When H1 P1 Ru1 Sr1 (P4/nmm, no. 129) is calculated with r²SCAN, the volume is 17.2 Å³ per atom.

We ran r²SCAN on Ba2 O6 Pd1 Ru1 (I4/m, no. 87) and found that its volume is 14.0 Å³ per atom.

We ran r²SCAN on YZrZn2 (P4/mmm) and found that its volume is 20.4 Å³ per atom.

We ran r²SCAN on KAc2(IO6)(O2) (P2/m) and found that its volume is 15.0 Å³ per atom.

We ran r²SCAN on Y2Zr (I4/mmm) and found that its volume is 29.8 Å³ per atom.

When Al1 Mg1 Sc2 (P4/mmm, no. 123) is calculated with r²SCAN, the volume is 20.9 Å³ per atom.

When aluminium orthophosphate (P$\bar{1}$, no. 2) is calculated with r²SCAN, the volume is 20.4 Å³ per atom. When AlPO4 (P3221) is measured, the volume is 12.88 Å³/atom (298 K, diffraction).

We ran r²SCAN on Ca1 Cd1 F6 Tl2 (P4/mmm, no. 123) and found that its volume is 17.3 Å³ per atom.

We ran r²SCAN on Ba1 Pd1 Sn2 (Cmcm, no. 63) and found that its volume is 28.1 Å³ per atom.

We ran r²SCAN on Fe2Pd (Fd-3m) and found that its volume is 13.1 Å³ per atom.

When Fr1 Mg1 Sb1 Te3 (P2$_1$/m, no. 11) is calculated with r2SCAN+rVV10, the volume is 39.8 Å³ per atom.

When C$_{11}$H$_9$BrN$_4$S (Pc, no. 7) is calculated with r2SCAN+rVV10, the volume is 10.7 Å³ per atom.

We ran r2SCAN+rVV10 on Fr3RhCl6 (C2/m) and found that its volume is 34.1 Å³ per atom.

We ran r²SCAN on CaGeSe2 (P4/mmm) and found that its volume is 24.4 Å³ per atom.

When ScAu2Zn2Ga (P-3m1) is calculated with r²SCAN, the volume is 16.9 Å³ per atom.

We ran r²SCAN on Mg3Ir8B6 (Fmmm) and found that its volume is 12.9 Å³ per atom.

When P2 Ti3 (Pnma, no. 62) is calculated with r²SCAN, the volume is 15.1 Å³ per atom.

When Cs2 Cu1 O4 Pd1 (Amm2, no. 38) is calculated with r2SCAN+U, the volume is 23.0 Å³ per atom.

We ran r2SCAN+rVV10 on RbCeGaS4 (P21/m) and found that its volume is 25.7 Å³ per atom.

When K3Np2O5F2 (Cmcm) is calculated with r2SCAN+U, the volume is 17.5 Å³ per atom.

We ran r²SCAN on Ge1 Ir2 Y6 (Immm, no. 71) and found that its volume is 25.6 Å³ per atom.

When Nb2 Ni1 S2 Se4 (C2/m, no. 12) is calculated with r2SCAN+rVV10, the volume is 21.0 Å³ per atom.

When Gd1 O8 P2 Y1 (I$\bar{4}$m2, no. 119) is calculated with r²SCAN, the volume is 12.2 Å³ per atom.

When Cu4 F7 Tl1 (Immm, no. 71) is calculated with r²SCAN, the volume is 13.4 Å³ per atom.

When Ge4 Ni2 Sr1 Y1 (Amm2, no. 38) is calculated with r²SCAN, the volume is 18.6 Å³ per atom.

We ran r²SCAN on V3Al (Pm-3n) and found that its volume is 14.2 Å³ per atom.

We ran r²SCAN on Au1 Fe4 (I4/m, no. 87) and found that its volume is 13.1 Å³ per atom.

When Li12 Mo5 O17 (P$\bar{1}$, no. 2) is calculated with r2SCAN+U, the volume is 9.2 Å³ per atom.

We ran r2SCAN+U on Ba4 Np3 O12 Y1 (C2/m, no. 12) and found that its volume is 16.9 Å³ per atom.

We ran r²SCAN on As1 Cu2 La2 O2 Te1 (P4mm, no. 99) and found that its volume is 19.4 Å³ per atom.

When LiCd2GaSe4 (I-4) is calculated with r2SCAN+rVV10, the volume is 25.4 Å³ per atom.

We ran r²SCAN on Au1 Sn3 Y5 (P6$_3$/mcm, no. 193) and found that its volume is 27.0 Å³ per atom.